First-principles data

Task: estimate the PBE result for the ordered PbS0.5Se0.5(110) surface in P4/mmm (t_film = 12.0 Å).
Answer: calculated band gap 1.1 eV
In the lab, bulk PbS0.5Se0.5 (alloy, Fm-3m) shows a band gap of 0.33 eV (300 K).